Simulation summary

monoclinic CrTe2 in C2/m, monoclinic, two-up, one-down spin sequence; r2SCAN (remark: doubtful); relative energy (ferromagnetic start = 0): 49.13 meV per Cr atom
monoclinic La4Ru4AlGa in C2, monoclinic, under biaxial strain of -2.4% in the (100) plane; AM05; density of states within about 0.2 eV of the Fermi energy: 0.571 states/eV per atom
orthorhombic MgAsP in C222, orthorhombic; r²SCAN+rVV10; median optical transition energy E_med: 4.333 eV
trigonal AuNi2InSn4 in P-3m1, trigonal, under biaxial strain of -0.5% in the (11-20) plane; HSE12; calculated E_g: 0.00 eV
cubic ZnN2O6 in Pa-3, cubic, uniaxial strain ε = -0.8% along [110]; HSE06@PBE; calculated E_g: 5.52 eV
tetragonal ZrPt2Si2 in I4/mmm, tetragonal, in the unit cell of ZrNi2Si2; PBEsol; nearest-neighbor distance averaged over all atoms: 2.324 Å; Pt-site bond length averaged over the 4 nearest neighbours: 2.315 Å
Pb4SSe2Te in R-3m, R3m order with 40% unlike pairs; HSE06; crystal density: 7.970 g/cc; nearest-neighbor distance averaged over all atoms: 3.076 Å
monoclinic Gd3SbO3 in C2/m, monoclinic; HISS (remark: not the ground state); net spin moment: 3.00 μB per atom
CaAgAs in P-62m; N12-SX; cell volume per atom: 21.1 A^3/atom; vs experiment: volume 21.32 Å³/atom (diffraction)
TaCo4Al5 in P4/mmm, +1% biaxial strain in the (001) plane, other dimensions held; vdW-DF2; density of states within about 0.2 eV of the Fermi energy: 0.583 states/eV per atom; strain energy E_s: 3.020 meV/atom; mean in-plane normal stress in the tension-positive convention: 3.479 GPa
Y2Ag2Cd3 in C2/m; r2SCAN; average distance from the Cd site to its first coordination shell: 2.912 Å
monoclinic HfTi2Se6 in C2/m, monoclinic; r²SCAN+D3(BJ); cell volume per atom: 23.6 A^3/atom
tetragonal Ba2SrInO in P4/mmm, tetragonal; HSEsol (remark: without LO-TO splitting); highest-frequency Γ mode without LO–TO splitting: 240 cm⁻¹
orthorhombic ScTi2As in Cmcm, orthorhombic; r²SCAN+D3(BJ); net spin moment: 0.38 μB per atom
monoclinic Fe2TeSeS2 in Pm, monoclinic, 4 GPa; PBEsol+DMFT; largest long-lived d-shell local moment in the paramagnetic state: 0.109 μ_B; largest equal-time local magnetic moment of any d shell: 1.580 μ_B
monoclinic Bi2YS4Cl in C2/m, monoclinic, in the unit cell of Bi2InS4Cl; HSE06; calculated E_g: 2.50 eV
cubic GeS in F-43m, cubic; r²SCAN+rVV10; ΔE relative to the B1 phase: 362.0 meV/atom
monoclinic C7H4F2Se in P2_1/m, monoclinic, 1 GPa; mBJ; conduction-band effective mass: 1.35 mₑ
HfNiSi3 in Cmmm; HSE06; density of states within about 0.2 eV of the Fermi energy: 0.159 states/eV per atom
3R-Lu2CCl2, +2% axial strain along [1-100] at fixed cross-section; rev-vdW-DF2 (remark: doubtful); conduction-band effective mass: 0.48 mₑ
rhombohedral Mg3Hg4Se2Te5 in R3m, rhombohedral, uniaxial strain ε = +0.8% along [0001]; PBEsol; strain energy E_s: 0.307 meV/atom; uniaxial stress (tension positive): 0.391 GPa
SiZr3O8 in P-4m2; PBEsol (remark: without LO-TO splitting); highest-frequency Γ mode without LO–TO splitting: 713 cm⁻¹
monoclinic CaHgAs in C2/m, monoclinic; SevenNet-l3i5+D3(BJ) (machine-learned potential); isotropic shear modulus μ (Hill approximation): 13.60 GPa; Hill-averaged Young's modulus: 37.18 GPa; Poisson's ratio from the Hill-averaged bulk and shear moduli: 0.367; longitudinal sound velocity v_l (polycrystalline): 3.047 km s⁻¹; transverse sound velocity v_t of the polycrystalline aggregate: 1.396 km s⁻¹; θ_D from the mean sound velocity: 160.1 K
tetragonal LaLi2Au3 in P4/mmm, tetragonal; r2SCAN (remark: doubtful: the cell isn't fully relaxed); cell volume per atom: 19.1 A^3/atom